DFT results

cubic GaAuLi2 (space group F-43m) was studied in PBEsol (remark: without LO-TO splitting), where its highest Γ-point phonon frequency equals 403 1/cm.
Fe (space group Fm-3m) was studied in LDA, where its C44 equals 289.1 GPa.
Within r2SCAN, hexagonal BiNi3Mn3P2 (space group P-6) (remark: doubtful: it includes the strain energy of another functional's geometry) is found to have a heat of formation of -0.31 eV/atom.
Within HSEsol, 1T-HfS2 is found to have a calculated band gap Eg of 1.56 eV. Experimentally, HfS2 (P-3m1) has a band gap of 1.96 eV.
Within PBE, orthorhombic NbTaV2O8 (space group C222) ((001) in-plane biaxial strain of -4.5%) is found to have an a-axis lattice constant of 5.260 angstrom, a b lattice parameter of 9.395 angstrom, a cell parameter along the c axis of 5.771 angstrom, a mass per unit volume of 5.866 g/cc, a ⟨dNN⟩ of 1.980 angstrom and a shortest O–X distance (X in the first shell) of 1.976 angstrom.
monoclinic SiO2 (space group C2) (uniaxially strained by -3% along [010], zero transverse strain) was studied in PBE+D3(BJ), where its effective mass of electrons equals 0.58 m_e. Measurements on SiO2 (amorphous) find an electron mass of 0.5 m_e (film, tunnelling effective mass, thermally grown thin oxide, Fowler-Nordheim tunnelling).
trigonal PtSn3Se8 (space group P-3m1) ((0001) in-plane biaxial strain of +0.8%) was studied in r2SCAN+rVV10, where its perpendicular strain ε⊥ along the (0001) normal equals -0.991 %.
cubic CrSi2 (space group Fm-3m) was studied in AM05 (remark: doubtful: it includes the strain energy of another functional's geometry), where its relative energy vs. the P6422 polymorph equals 670.9 meV atom⁻¹.
HfRuBi (space group P-62m) (at 2 GPa) was studied in PBE, where its DOS within ~0.2 eV of EF equals 0.605 states/eV per atom.
Within PBEsol, orthorhombic PNbO4 (space group Cmmm) is found to have a cell volume per atom of 9.4 Å³ per atom.
Within GFN1-xTB (tight binding), hexagonal NiSi (space group P63/mmc) is found to have a cell volume per atom of 14.2 Å³ per atom. Measurements on NiSi (Pnma) find a volume of 12.10 Å³/atom (diffraction).
rock-salt ZnO (space group Fm-3m) was studied in HSE03, where its calculated band gap Eg equals 2.22 eV. In experiments on ZnO (P63mc), the band gap is 3.34 eV.
monoclinic SnInAg (space group Cm) ((010) in-plane biaxial strain of -2%) was studied in PET-MAD-S 1.6 (machine-learned potential) (remark: doubtful), where its energy difference ΔE with respect to the unstrained lattice equals 4.285 meV atom⁻¹ and its average in-plane stress (tensile positive) equals -1.591 GPa.
Within r2SCAN, orthorhombic MoNb7N8 (space group Pmm2) ((010) in-plane biaxial strain of +0.8%) is found to have an a-axis lattice constant of 2.983 angstrom, a b lattice parameter of 11.13 angstrom, a cell parameter along the c axis of 5.160 angstrom, a mass per unit volume of 8.324 g/cc, a ⟨dNN⟩ of 2.203 angstrom and a shortest N–X distance (X in the first shell) of 2.185 angstrom.
Ti2S3Se (space group P3m1) was studied in PBE+D3(BJ), where its mass per unit volume equals 4.030 g/cc, its ⟨dNN⟩ equals 2.431 angstrom, its a-axis lattice constant equals 3.387 angstrom, its cell parameter along the c axis equals 11.24 angstrom and its mean distance d_avg of the 6 nearest atoms from the Ti site equals 2.444 angstrom.
monoclinic NiFeB2 (space group P21/c) was studied in r2SCAN (remark: doubtful: it includes the strain energy of another functional's geometry), where its energy relative to the Pmn21 ordering equals -26.35 meV atom⁻¹.
hexagonal BaSe (space group P63/mmc) (pressure: 0.5 GPa, input structure: P63/mmc) was studied in r2SCAN, where its B0 equals 39 GPa. As measured, BaSe (Fm-3m) at ambient pressure has a bulk modulus of 39.6 GPa (298 K, isothermal).
Within HSE06@PBE, a 2D sheet of Pb5CdO6 (uniaxial strain of -0.5% in the sheet plane, transverse to the shortest primitive vector) is found to have a calculated band gap Eg of 3.26 eV.
Within PET-OMat-S (machine-learned potential), alpha-Mg is found to have a Hill shear modulus of 19.68 GPa, a Hill Young's modulus EH of 48.84 GPa, a relative energy vs. the R-3m polymorph of -3.98 meV atom⁻¹, a Poisson's ratio (Hill) of 0.241, a longitudinal sound speed in the polycrystalline material of 5.691 km s⁻¹ and an isotropic aggregate VS of 3.325 km s⁻¹. Experimentally, it has a shear modulus of 17.3 GPa (A3, 298 K), a Young's modulus of 45 GPa (hcp, 298 K), a Poisson's ratio of 0.29 (polycrystal, 295 K), a longitudinal speed of sound of 5.77 km/s (ultrasonic) and a transverse speed of sound of 3050 m/s (mean value).
Within PBE, GaAlO3 (space group Cm) (-2% biaxial strain in the (001) plane) is found to have an effective mass of electrons of 0.32 m_e.
orthorhombic VKRbSb (space group Pbcm) was studied in PBE, where its heat of formation equals 0.13 eV/atom.
Within PBEsol, cubic TiSrO3 (+1.2% strain applied along the [111] axis) is found to have a cell volume per atom of 11.9 Å³ per atom. In experiments on unstrained TiSrO3 (Pm-3m), the volume is 11.91 Å³/atom (diffraction).
monoclinic Al3GaIn2N6 (space group Cm) ((001) in-plane biaxial strain of -1.5%) was studied in PET-OMat-S (machine-learned potential), where its energy difference ΔE with respect to the unstrained lattice equals 5.310 meV atom⁻¹ and its average in-plane stress (tensile positive) equals -4.663 GPa.
triclinic Lu2RbCsSe4 (space group P1) was studied in PBE (remark: doubtful), where its effective mass of electrons equals 0.48 m_e.
orthorhombic Ag2GeO3 (space group Cmc21) was studied in PBE+D3 (remark: doubtful: it includes the strain energy of another functional's geometry), where its heat of formation equals -0.83 eV/atom.
Within PBE, tetragonal Te3MoO12 (space group P4/mmm) is found to have a heat of formation of -0.52 eV/atom.
tetragonal Sn2LaKO6 (space group P4/mmm) was studied in r2SCAN (remark: without LO-TO splitting), where its highest Γ-point phonon frequency equals 760 1/cm.
Within AM05, MgCdHF3 (space group Cmcm) (+1.5% biaxial strain in the (001) plane) is found to have a calculated band gap Eg of 4.12 eV.
Au3In5Sn3Sb (space group Amm2) was studied in MACE-MPA-0 (machine-learned potential), where its Hill shear modulus equals 6.36 GPa and its Hill Young's modulus EH equals 18.27 GPa.
Within PBEsol, tetragonal NbW7 (space group P-4m2) (-0.8% strain applied along the [100] axis) is found to have an energy difference ΔE with respect to the unstrained lattice of 2.008 meV atom⁻¹ and a longitudinal stress in uniaxial tension (+) or compression (−) of -4.392 GPa.
Within PET-OMat-S (machine-learned potential), rhombohedral SnRh4As (space group R-3m) is found to have a heat of formation of -0.28 eV/atom.
Within HSE06@PBE, trigonal HfSi5C6 (space group P3m1) is found to have a calculated direct band gap of 2.080 eV.